Simulation summary

crystal  symmetry  expt.  method  G$_{iso}$ [GPa]  polycrystalline Young's modulus E [GPa]  isotropic Poisson ratio ν  elastic constant C$_{11}$ [GPa]  elastic constant C$_{12}$ [GPa]  elastic constant C$_{13}$ [GPa]
alpha-GeTe  R3m  shear modulus = 20 GPa (resonant ultrasound spectroscopy at room temperature), Young's modulus = 58.5 GPa (rhombohedral, ceramic, 300 K, derived from ultrasonic sound velocities), Poisson's ratio = 0.25 (rhombohedral, ceramic, 300 K, derived from ultrasonic sound velocities)  vdW-DF2  11.7  29.7  0.265  56.8  16.4  13.7